DFT results

B20 RuGe (P213) by HSE06 -> computed direct band gap 0.70 eV, computed SOC-corrected band gap 0.52 eV [measured: band gap 0.15 eV (B20 cubic, ceramic, electrical resistivity)]
orthorhombic RhRu₂YB₂ (Cmmm) by r2SCAN -> V/N 13.1 Å^3/atom
(101̄) monoclinic NaCaSiO₄H surface (P2₁) by G0W0@r²SCAN, with the vacuum from r²SCAN -> electron affinity χ at the G_0W_0 level -0.13 eV, ionisation energy of the most stable surface (G₀W₀) 7.68 eV
triclinic AgGe₂Te₃ (P1̄) by HSE06 -> computed band gap 0.53 eV
monoclinic Zn₂K₂O₃ (P2₁/c) by r2SCAN -> formation energy from the elements -1.55 eV/atom
rhombohedral Mo₃₁O₄₈Te (R3) by r²SCAN+U -> mass per unit volume 6.62 g/cm3, energy above the lowest-energy combination of other phases 54 meV/atom
monoclinic ordered AgAlSe₀.₅S₁.₅ (C2) by r²SCAN+rVV10 -> computed band gap 2.30 eV
Ni2GaS3 (Pnma) by r2SCAN -> formation energy from the elements -0.55 eV/atom
monoclinic BiSb₃S₆ (P2₁/m) by HSE06+D3 -> formation energy from the elements -0.32 eV/atom
orthorhombic TiZr₂N (Immm), dilute Cr impurity by r2SCAN -> Cr solution enthalpy 0.95 eV, chromium solution energy E_sol at saturation 0.95 eV, Cr-induced volume change per dopant atom -2.8 Å³
huntite-type HoFe₃B₄O₁₂ (R32) by r²SCAN+U (remark: 4f moments left out) -> maximum on-site magnetic moment 4.04 μ_B, spontaneous magnetization 0.00 T, energy by which FM order is favored over the best competing order -25 meV per magnetic atom
orthorhombic NiLa₄LiO₈ (Cmmm) by r2SCAN -> V/N 12.9 Å^3/atom
orthorhombic Zr₃O₃N₂ (Cmcm), Fᵢ center by r²SCAN, against HSE06's band edges -> donor depth below E_c 2.76 eV, acceptor ionization energy 1.32 eV, ionisation energy of the defect's deepest level with respect to the closer band edge 1.32 eV
tetragonal Mg₇Ag₁₆PoO₃₂ (I4̄) by PBEsol -> formation energy from the elements -0.77 eV/atom
(111) γ′-AlPt₃ surface by RPBE -> adsorption energy of atomic hydrogen at the GGA-RPBE level -0.497 eV, RPBE adsorption energy of CO -1.63 eV, difference in adsorption energy (H minus CO) calculated with the RPBE functional 1.13 eV
orthorhombic ordered Mg₀.₅Zn₀.₅Se (Pmn2₁) by HSEsol -> computed band gap 2.87 eV